rev-vdW-DF2 gives TaPbSe2 (P-6m2) a calculated bandgap energy of 0.00 eV. When it is measured, the band gap is 0 eV (a metal, no gap).